Computed values

Crystal  Space group  Method  Remark  Static dielectric constant  lab value
Br2 Cl1 La1  Pm  DFT (PBEsol)  -  9.6  -
Li4Zn4As3P  P-43m  DFT (PBEsol)  doubtful  17.4  -
ferroelectric LiTaO3  R3c  DFT (PBE)  -  43.4  static permittivity = 47 (LiNbO3 type, single crystal)
SnGe2N4  P21/m  DFT (PBEsol)  doubtful  12.9  -
Al3 As1 Sb2  Imm2  DFT (LDA)  doubtful  12.9  -
LuGaO3  R3c  DFT (PBE)  -  16.9  -
chalcopyrite copper gallium sulfide  -  DFT (r2SCAN)  doubtful  9.8  static permittivity = 9.53 (average over crystal directions)
NaCl-type strontium telluride  -  DFT (PBEsol)  -  11.5  -